First-principles data

[PBE0] Ca16HfSi7O32 in Pm: volume = 14.0 Å^3/atom
[r2SCAN+rVV10] Ra9Hg2Se9 in I4/mmm: volume = 37.9 Å^3/atom
[DFT (r2SCAN)] PrGa2Al2 in I4/mmm, No. 139, hydrogen interstitial defect (remark: 4f moments left out): binding energy E_b of one inserted H atom = -0.56 eV, excess volume of the cell with one added H atom over the pristine cell = 2.3 Å³, change in the cell's net magnetic moment due to a single hydrogen interstitial = 0.00 μB
[hybrid DFT (HSE06)] CuSc2GaO5 in P-6m2: calculated energy gap = 3.25 eV
[DFT (r2SCAN)] W3TeS5 in Pnma, No. 62: formation energy from the elements = -0.75 eV atom⁻¹
[DFT (r2SCAN)] LiCaYMg3N4 in Pc, No. 7: volume = 12.6 Å^3/atom
[DFT (PBEsol)] ε-In2S3: volume = 22.0 Å^3/atom [lab value: volume = 21.83 Å³/atom (diffraction)]
[DFT (r2SCAN)] Mg2HfB3 in P-3m1: formation energy from the elements = -0.56 eV atom⁻¹
[DFT (r2SCAN)] NaSr3Mn4O12 in P-3m1, No. 164, (01-11) face (remark: perhaps lowered by a distortion): surface energy σ = 1.18 J m⁻²
[DFT (r2SCAN)] Tm2Te2Se in R-3m: formation energy from the elements = -1.72 eV atom⁻¹
[r2SCAN+rVV10] Rb7SrCe3GdS12 in P2: ρ = 3.88 g/cm³, E_compound − E_competing phases = 8 meV per atom, atomization energy per atom = 4.50 eV atom⁻¹
[DFT (r2SCAN)] ZnNb4S8 in F-43m: ρ = 4.56 g/cm³, E_compound − E_competing phases = 34 meV per atom, atomization energy per atom = 5.11 eV atom⁻¹
[DFT (r2SCAN)] GdAg4Ir3(SO4)8 in C2/m, No. 12: ρ = 5.12 g/cm³, E_compound − E_competing phases = 20 meV per atom, atomization energy per atom = 4.42 eV atom⁻¹
[hybrid DFT (HSE06)] Lu4MgAl6O16 in C2/m, No. 12: calculated energy gap = 5.56 eV
[DFT (r2SCAN)] BaPb9W10O40 in I-4: shear modulus of elasticity = 26 GPa, E = 69 GPa
[hybrid DFT (HSE06)] ordered ZnTe0.125Se0.875 in F-43m, No. 216: calculated energy gap = 2.13 eV
[DFT (r2SCAN)] CaTbGe3 in P21/m, (001) surface: E_vac − E_F = 2.41 eV
[DFT (r2SCAN)] KPtGa6 in P4/nbm, No. 125: shear modulus of elasticity = 8 GPa, E = 22 GPa
[DFT (PBEsol)] Ca5YGe3 in Imm2, No. 44: formation energy from the elements = -0.60 eV atom⁻¹
[DFT (r2SCAN)] ordered Ge0.125Si0.875C in P3m1, No. 156: formation energy from the elements = -0.20 eV atom⁻¹
[r2SCAN with spin-orbit coupling] LiCa3YMg3SeS7 in R3m, No. 160: spin-orbit split-off energy Δ_SO (r2SCAN) = 0.149 eV, VB-edge spin splitting Δ_v from r2SCAN = 0.000 meV, VBM k-linear spin-splitting strength (r2SCAN+SOC) = 0.04 eV Å, r2SCAN Rashba fraction of the VBM spin texture = 0.00 %, spin splitting at the bottom of the conduction band with the r2SCAN meta-GGA = 0.000 meV
[DFT (r2SCAN)] La4Ni3Ir in P-3m1, No. 164: volume = 26.6 Å^3/atom
[r2SCAN+rVV10] HgSn11Se22 in P-1, No. 2: volume = 27.0 Å^3/atom
[DFT (r2SCAN)] CsLiBa2TiNb2O10 in C2/m, No. 12: calculated energy gap = 2.28 eV
[r2SCAN+rVV10] Li2MoTe2 in R-3c, No. 167: bulk modulus = 31 GPa
[r2SCAN+rVV10] monoclinic HfO2, (11-1) face: ionization energy = 6.85 eV
[r2SCAN+U] Gd7Cu15AuTaO32 in P1, No. 1 (remark: the magnetic order is undecided): magnetization M = 0.80 μB per atom
[r2SCAN+rVV10] Hf2NF2 in P-3m1: ρ = 10.93 g/cm³, atomization energy per atom = 6.54 eV atom⁻¹, Fermi-level density of states = 0.204 per eV per atom
[DFT (r2SCAN)] Co6Ge2B in Amm2: volume = 10.7 Å^3/atom
[DFT (r2SCAN)] CaTbPd2P2 in P63/mmc, No. 194: ρ = 6.77 g/cm³, E_compound − E_competing phases = -10 meV per atom, Fermi-level density of states = 0.25 per eV per atom
[DFT (r2SCAN)] BaTi3O7 in C2/m, (40-1) surface (remark: may be polar): surface energy σ = 1.32 J m⁻²
[r2SCANh] RhTa7Nb7ReO40 in P1, No. 1: magnetization M = 0.00 μB per atom